Simulation summary

Compound & Symmetry & Case & experimental value & Functional & Remark & Theoretical band gap [eV] \\
\hline
Ag2GeS3TeZn & Cm & same cell size and shape as Ag2ZnSnS3Te & - & MN15 & - & 2.55 \\
NaScOsH6 & F-43m & on the lattice of NaLaOsH6 & - & DFT-PBEsol & - & 2.24 \\
wolframite-type ScTaO$_4$ & P2/c & -3% [010] uniaxial strain, lateral dimensions fixed & - & evGW@r2SCAN & - & 6.88 \\
tetragonal LaVO$_4$ & I4$_1$/amd & +3% [001] uniaxial strain, lateral dimensions fixed & LaVO4 (P21/c): optical gap = 3.4 eV (roughly, from a Tauc plot that assumes an indirect gap, at room temperature, by diffuse reflectance, on a polycrystal) & AM05 & - & 2.93 \\
4H-SiC & P63mc & -0.5% biaxial strain in the (10-10) plane & unstrained SiC (4H polytype, P63mc): band gap = 3.26 eV & HSE03 & - & 2.92 \\
potassium palladium platinum telluride (K$_2$Pd$_2$PtTe$_4$) & C2/m & - & - & sX-LDA & - & 0.68 \\
Cd$_4$Zn$_2$Se$_2$Te$_3$S & P1 & - & - & DFT-r2SCAN & - & 1.22 \\
V-Cu-Ga compound VCuGa$_2$ & P4/mmm & - & - & DFT-HSE06 & - & 0.00 \\
SiO$_2$ & C222$_1$ & +4.5% [001] uniaxial strain, lateral dimensions fixed & unstrained SiO2 (amorphous, fused silica): band gap = 9.0 eV (298 K) & DFT-HSE06 & doubtful: the cell's symmetry or starting geometry may have kept it from a lower structure & 7.36 \\
CdCN$_2$ & I-42d & under biaxial strain of +1.5% in the (100) plane & - & HISS & - & 4.43 \\
InGaAsSb & P4mm & under biaxial strain of +1.5% in the (001) plane & - & DFT-r2SCAN & - & 0.00 \\
Cd2Zn3Se3TeS & Cm & - & - & DFT-HSE06 & - & 1.39 \\
Sc-Zn-Al compound ScZn$_2$Al$_3$ & P6/mmm & - & - & HSE03 & - & 0.00 \\
lutetium gold oxide (LuAuO$_2$) & R-3m & - & - & MS2 & - & 2.37 \\
Sc-Zr-Li-Zn compound ScZrLiZn & P4mm & - & - & WC & - & 0.00 \\
HfNb2 & Cmcm & - & - & HISS & - & 0.00 \\
In2B4As3Sb3 & P3m1 & - & - & r2SCAN+SOC & doubtful: so small a gap may close between the k-points & 0.05 \\
calcium indium oxide (CaIn$_2$O$_4$) & Fd-3m & - & CaIn2O4 (orthorhombic, Pnma): band gap = 3.88 eV (powder, diffuse reflectance) & SOGGA & - & 2.03 \\
InPd5As & P4/mmm & - & - & DFT-HSE06 & - & 0.00 \\
calcium yttrium phosphide (CaY$_2$P) & R-3m & - & - & optB88-vdW & - & 0.00 \\
MoSeTe & P-3m1 & - & - & DFT-HSE06 & - & 0.00 \\
titanium zinc indium oxide (Ti$_4$ZnInO$_2$) & P-6m2 & under biaxial strain of -2.4% in the (10-10) plane & - & HISS & - & 0.00 \\
MgCdHgTe3 & Cm & - & - & M06-2X & - & 3.63 \\
barium strontium bismuth fluoride (BaSrBiF) & P4/nmm & constrained to the BaCaBiF lattice & - & DFT-HSE06 & - & 1.17 \\